We ran rev-vdW-DF2 on Ti2Te2P (R-3m) and found that its atomic volume is 22 Å3/atom. We ran DFT (PBE) on the (001) surface of CuS2 (Pa-3) (8.6 Å film) and found that its work function Φ is 5.0 eV. We ran DFT (PBE) on a substitutional bromine impurity at the chlorine site (site 1 of 3) in monoclinic Na₃Ag₂Cl₅ (C2/m, No. 12) (site fraction 1/15) and found that its calculated largest eigenvalue gap in the neighborhood of the Fermi level is 2.629 eV and its calculated E_LUMO − E_HOMO is 2.629 eV. We ran RPBE on a (112̄0)-cut slab of PtCu (approximately 10 Å thick, {110} in cubic notation, with nickel replacing the outermost copper) and found that its work function Φ is 4.7 eV. When Ba2MnO3 (C2/c) is calculated with r²SCAN+rVV10 (remark: not the ground state; doubtful: it includes the strain energy of another functional's geometry), the heat of formation is -2.6 eV/atom. We ran DFT (PBEsol) on rhombohedral BiFeO₃ (R3c, No. 161) (remark: not the ground state) and found that its lattice constant a is 5.455 Å, its cell parameter along the c axis is 13.38 Å, its density ρ is 9.039 g/cm³, its ⟨dNN⟩ is 2.027 Å and its minimum atomic pair distance r_min is 1.942 Å. Experimentally, it has a = 5.58, c = 13.874 Å (rhombohedral R3c, powder, XRD Rietveld) and a density of 8.331 g/cm³ (perovskite, from unit-cell volume). We ran DFT (r2SCAN) on cubic Nb₃Bi (Pm3̄n, No. 223) and found that its atomic volume is 19 Å3/atom. We ran PET-OMAD-S+D3(BJ) (machine-learned potential) on monoclinic HfSnS₂Se₂ (P2/m, No. 10) and found that its shear modulus (VRH average) is 26.98 GPa, its Young's modulus (Voigt–Reuss–Hill average) is 66.86 GPa and its νH is 0.239. When the trigonal CaBe₂CS (112̄0) surface (P3m1, No. 156) (film 3.4 angstroms in thickness) is calculated with WC, the calculated minimum direct band gap is 1.556 eV. When the (110) surface of AlSb (F-43m) (10.9 Å film) is calculated with revPBE+D3, the ionization potential is 4.8 eV. As measured, it has an ionisation energy of 5.22 eV (single crystal, (110) face, 2e+17 carriers per cm³, 300 K, p-type, photoemission threshold). We ran PW91 on the wurtzite CuI (101̄0) surface (P6₃mc, No. 186) (film 3.6 angstroms in thickness) and found that its ionization potential is 4.6 eV. When CuI (F-43m) is measured, the ionisation energy is 6 eV (photoemission threshold). We ran PBEsol+U on CaTiO3 (R-3) (remark: doubtful) and found that its me* is 2.82 m_e. When the (0001) surface of Zr3Al (P63/mmc) (10.0 Å film) is calculated with optB86b-vdW, the work function Φ is 4.2 eV. When a 2D sheet of monoclinic ordered Hf₀.₆Zr₀.₄S₂ (C2/m, No. 12) (1L) is calculated with SevenNet-l3i5+D3(BJ) (machine-learned potential), the cleavage energy Ecl is 0.4 J/m². We ran DFT (PBEsol) on HfZrMo4 (F-43m) and found that its density of states within about 0.4 eV of the Fermi energy is 0.600 states/eV per atom. When the (110) surface of 3C-SiC (F-43m) (10.8 Å film, hydrogen-capped) is calculated with DFT (PBE), the E_surf with the bulk solid and H₂ molecules as reference states is -0.081 J/m². We ran PBE0@PBE on α-cristobalite SiO₂ (P4₁2₁2, No. 92) and found that its calculated minimum direct band gap is 8.094 eV. As measured, SiO2 (P42/mnm) has an optical gap of 8.75 eV (single crystal, 290 K, optical absorption threshold). We ran SevenNet-l3i5 (machine-learned potential) on the (110) surface of L10 NiZn (P4/mmm) (11.5 Å film) and found that its surface energy is 1.4 J/m². When the rhombohedral Sr₂NI (112̄0) surface (R3̄m, No. 166) (film 5.9 angstroms in thickness) is calculated with DFT (PBEsol), the surface energy is 0.6 J/m². We ran DFT (PBEsol) on the (001) surface of Au4Cu (C2/m) (5.8 Å film) and found that its density of states within about 0.2 eV of the Fermi energy is 0.312 states/eV per atom. When the orthorhombic Ge₂N₂O (010) surface (Cmc2₁, No. 36) (film 11.7 angstroms in thickness) is calculated with hybrid DFT (HSE06), the calculated E_gap is 3.0 eV. When Si substituting for P in Ca2SnPCl3 (P4/mmm) (1 in 4) is calculated with DFT (PBEsol), the density of states within about 0.4 eV of the Fermi energy is 0.102 states/eV per atom. When Ga3AlAs4 (Cm) is calculated with HSE06@PBE, the calculated minimum direct band gap is 1.063 eV. Measurements on Ga0.75Al0.25As (alloy, F-43m) find a band gap of 1.81 eV (film, 300 K, direct, reflectivity). We ran vdW-DF-C09 on the trigonal Ca₂NH (101̄0) surface (P3̄m1, No. 164) (film 9.0 angstroms in thickness) and found that its surface energy is 1.1 J/m². When the monoclinic ordered TiSi₀.₅Ge₀.₅ (010) surface (C2/m, No. 12) (film 3.7 angstroms in thickness) is calculated with DFT (LDA), the density of states within about 0.2 eV of the Fermi energy is 1.653 states/eV per atom. When monoclinic ordered Hf₀.₅Ti₀.₅Si (P2₁/m, No. 11) is calculated with DFT (PBE), the minimum atomic pair distance r_min is 2.428 Å. When the trigonal ordered Sc₀.₅Ga₀.₅N (112̄0) surface (P3m1, No. 156) (film 10.1 angstroms in thickness) is calculated with hybrid DFT (HSE06), the calculated minimum direct band gap is 3.002 eV. When Cr3Ga (Pm-3n) is calculated with DFT (PBE), the density of states within about 0.4 eV of the Fermi energy is 0.662 states/eV per atom. When the Ru (0001) surface (film 6.4 angstroms in thickness) is calculated with DFT (PBE), the work function Φ is 5.0 eV. In experiments on it, the work function is 5.52 eV (single crystal, (0001) face, photoemission). We ran MACE-MPA-0 (machine-learned potential) on monoclinic TiW (P2₁/m, No. 11) and found that its heat of formation is 0.0 eV/atom. When a substitutional sodium impurity at the lithium site in ilmenite LiNbO₃ (site fraction 1/8) is calculated with DFT (PBEsol) (remark: doubtful: it includes the strain energy of another functional's geometry), the substitutional energy is 0.5 eV. We ran hybrid DFT (HSE06) on the trigonal Sc₂InN₃ (101̄0) surface (P3̄m1, No. 164) (film 11.1 angstroms in thickness) and found that its conduction band minimum below the vacuum level is 3.2 eV.